When AlSSeTl (space group Pm) is calculated with r2SCAN+D3(BJ) (remark: without LO-TO splitting), the highest optical phonon frequency at Γ is 441 cm-1. When Heusler AlCo2Nb (space group Fm-3m) (sheared by +3% between the [001] and [110] axes) is calculated with DFT-PBEsol (remark: without LO-TO splitting), the highest optical phonon frequency at Γ is 337 cm-1. When Hg2Zn3S5 (space group R3m) (-1% uniaxial strain along [11-20]) is calculated with Stillinger-Weber (force field) (remark: without LO-TO splitting), the highest optical phonon frequency at Γ is 456 cm-1. We ran DFT-PBEsol on Bi2CaO6Sn (space group R3) (remark: without LO-TO splitting) and found that its highest optical phonon frequency at Γ is 593 cm-1. When CsKS (space group P42/mmc) is calculated with DFT-HSE06 (remark: without LO-TO splitting), the highest optical phonon frequency at Γ is 178 cm-1. When SrO (strontia) (space group P63/mmc) (fixed BaO cell) is calculated with vdW-DF2 (remark: without LO-TO splitting), the highest optical phonon frequency at Γ is 261 cm-1. Experiment gives unstrained SrO (Fm-3m) a highest zone-centre phonon of 224 cm⁻¹. When MoZr5 (space group Cmmm) is calculated with DFT-HSE06 (remark: without LO-TO splitting), the highest optical phonon frequency at Γ is 204 cm-1. When AgIn2Nb (space group P4/mmm) is calculated with DFT-PBEsol (remark: without LO-TO splitting), the highest optical phonon frequency at Γ is 202 cm-1. When FrInO2 (space group I-42d) (uniaxial [100] strain of -1%) is calculated with DFT-PBEsol (remark: without LO-TO splitting), the highest optical phonon frequency at Γ is 660 cm-1. When post-perovskite calcium tin oxide (uniaxial [100] strain of +2%) is calculated with DFT-r2SCAN (remark: without LO-TO splitting), the highest optical phonon frequency at Γ is 692 cm-1. We ran DFT-r2SCAN on Al2GaLuSe6 (space group R3m) (remark: without LO-TO splitting) and found that its highest optical phonon frequency at Γ is 440 cm-1. When SrPbF6 (strontium hexafluoroplumbate) (space group R-3) (sheared by +2.25% between the [1-100] and [11-20] axes) is calculated with DFT-PBEsol (remark: without LO-TO splitting), the highest optical phonon frequency at Γ is 541 cm-1. When ordered In0.6Al0.4P0.2As0.8 (space group R3m) is calculated with DFT-r2SCAN (remark: without LO-TO splitting), the highest optical phonon frequency at Γ is 371 cm-1. When BaSrSeTe (space group R3m) is calculated with PET-MAD-S 1.6 (machine-learned potential) (remark: without LO-TO splitting), the highest optical phonon frequency at Γ is 142 cm-1. We ran DFT-PBEsol on AsIn4N3 (space group P3m1) (ε = -3.6% along [0001], all other strain components zero) (remark: doubtful: the k-mesh, or the interpolation on it, may be too coarse; without LO-TO splitting) and found that its highest optical phonon frequency at Γ is 549 cm-1. When Ag5BrI4 (space group I4/mmm) (-1% biaxial strain in the (110) plane) is calculated with DFT-r2SCAN (remark: without LO-TO splitting), the highest optical phonon frequency at Γ is 126 cm-1.